| Crystal | Space group | experimental value | Functional | Remark | Result |
|---|---|---|---|---|---|
| AlSc₄N₅ | I4/m, tetragonal | - | PET-OMat-S (machine-learned potential) | - | shear modulus (Hill average) 146.5 GPa; Young's modulus (Hill average) 353.5 GPa; elastic constant C11 382.9 GPa; elastic constant C12 112.3 GPa; elastic constant C13 112.5 GPa; elastic constant C33 364.6 GPa |
| Hg₅Se₂Te₃ | I4̄m2, tetragonal | - | PET-OMAD-S (machine-learned potential) | - | shear modulus (Hill average) 12.20 GPa; Young's modulus (Hill average) 33.51 GPa; elastic constant C11 66.56 GPa; elastic constant C12 26.13 GPa; elastic constant C13 39.65 GPa; elastic constant C33 51.72 GPa |
| In3PAs2 | P3m1 | - | PET-OMAD-S (machine-learned potential) | - | shear modulus (Hill average) 26.97 GPa; Young's modulus (Hill average) 69.67 GPa; elastic constant C11 98.20 GPa; elastic constant C12 37.62 GPa; elastic constant C13 31.07 GPa; elastic constant C33 106.1 GPa |
| HgZnSe₂ | P3m1, trigonal | - | Stillinger-Weber (force field) | - | shear modulus (Hill average) 23.04 GPa; Young's modulus (Hill average) 61.19 GPa; elastic constant C11 99.98 GPa; elastic constant C12 47.06 GPa; elastic constant C13 38.73 GPa; elastic constant C33 87.16 GPa |
| Zn₅S₃Te₂ | R3m, rhombohedral | - | Stillinger-Weber (force field) | - | shear modulus (Hill average) 35.89 GPa; Young's modulus (Hill average) 96.61 GPa; elastic constant C11 188.8 GPa; elastic constant C12 94.71 GPa; elastic constant C13 68.45 GPa; elastic constant C33 127.6 GPa |
| ScSbO₄ | I4₁/amd, tetragonal | - | MACE-MPA-0 (machine-learned potential) | - | shear modulus (Hill average) 50.63 GPa; Young's modulus (Hill average) 136.6 GPa; elastic constant C11 231.7 GPa; elastic constant C12 87.49 GPa; elastic constant C13 106.9 GPa; elastic constant C33 304.8 GPa |
| CdZnS₂ | R3m, rhombohedral | - | GGA-PBE | - | shear modulus (Hill average) 23.03 GPa; Young's modulus (Hill average) 61.15 GPa; elastic constant C11 92.58 GPa; elastic constant C12 41.33 GPa; elastic constant C13 38.73 GPa |
| SiSn | Fm3̄m, cubic | - | PET-OMat-S (machine-learned potential) | - | shear modulus (Hill average) 17.71 GPa; Young's modulus (Hill average) 47.31 GPa; energy relative to the R-3m structure 118.7 meV/atom; Poisson's ratio (Hill average) 0.336; longitudinal speed of sound in a polycrystal 3.653 km/s; transverse speed of sound in a polycrystal 1.815 km/s |
| InBAsSb | Pmm2, orthorhombic | - | PET-OMat-S (machine-learned potential) | doubtful: it relaxed to a cell whose proportions differ from the given one's by over 8% | shear modulus (Hill average) 14.41 GPa; Young's modulus (Hill average) 39.98 GPa |
| Ba₂SnPbO₆ | Fm3̄m, cubic | - | MACE-MPA-0+D3(BJ) (machine-learned potential) | - | shear modulus (Hill average) 70.93 GPa; Young's modulus (Hill average) 179.9 GPa; elastic constant C11 242.9 GPa; elastic constant C12 72.32 GPa; elastic constant C44 62.69 GPa; Poisson's ratio (Hill average) 0.268 |
| GaB₃SbAs₃ | Ima2, orthorhombic | - | MACE-MPA-0 (machine-learned potential) | - | shear modulus (Hill average) 39.17 GPa; Young's modulus (Hill average) 102.6 GPa; highest zone-centre vibration of the computed cell 467.1 cm⁻¹; energy relative to the R3m order 25.72 meV/atom |
| β-brass (CuZn) | Pm3̄m, cubic | shear modulus = 36.9 GPa (298 K, Hill average of single-crystal elastic constants, ultrasonic), C11 = 129.1 GPa (experiment), C12 = 109.7 GPa (experiment), C44 = 82.4 GPa (experiment), Poisson's ratio = 0.356 (298 K, adiabatic, Hill average of single-crystal elastic constants, ultrasonic); CuZn (bcc): Young's modulus = 98.067 GPa (polycrystal) | CHGNet 0.3.0 (machine-learned potential) | - | shear modulus (Hill average) 14.78 GPa; Young's modulus (Hill average) 42.19 GPa; elastic constant C11 102.7 GPa; elastic constant C12 93.54 GPa; elastic constant C44 30.65 GPa; Poisson's ratio (Hill average) 0.427 |